Ga2ScN3 (space group #186), under uniaxial strain of +2.4% in the [11-20] direction, other dimensions fixed; GGA-PBE; mean distance to the nearest neighbour 2.002 Å; shortest distance from Ga to its first shell of neighbours 1.975 Å; longest distance from Ga to its first shell of neighbours 2.037 Å
CdZnO2 (space group #156); r²SCAN; volume 13.9 Å³/atom
KCo2In9 (space group #191), 2 GPa; GGA-PBE; volume 23.4 Å³/atom; vs experiment: KCo2In9 (P6/mmm) at ambient pressure: volume 23.63 Å³/atom (293 K, diffraction)
ZrTi2O6 (space group C2); GGA-PBEsol; mean distance from the Zr site to its 4 nearest neighbours 1.955 Å
Mg4ZnO5 (space group #87); rigid-ion Morse (force field) (remark: without LO-TO splitting); top optical phonon 609 cm-1
Mg3CTe (space group Pm-3m), +1.6% biaxial strain in the (001) plane; GGA-PBE; energy relative to the unstrained cell 3.330 meV/atom; mean in-plane stress, positive in tension 2.025 GPa
InGaO3 (space group #12); GGA-PBEsol; volume 11.6 Å³/atom; vs experiment: InGaO3 (P63/mmc): volume 11.42 Å³/atom (diffraction)
ScVGaAs (space group #31), 12 GPa; PET-MAD-S 1.6 (machine-learned potential); volume 15.0 Å³/atom
GeS2 (space group Ibam), +2.4% biaxial strain in the (001) plane; SCAN; calculated smallest direct gap 2.389 eV
Ba2HfZrO6 (space group #123); AM05; energy of formation -3.47 eV/atom
TaNbW2C2N2 (space group #25), ε_biax = +3% in the (001) plane; r²SCAN; longest distance from Ta to its first shell of neighbours 2.269 Å; strain normal to the (001) plane -1.438 %
In3GaTe4 (space group #97), ε_[001] = -0.8%, uniaxial; optB88-vdW; energy relative to the unstrained cell 0.327 meV/atom; uniaxial stress, positive in tension -0.392 GPa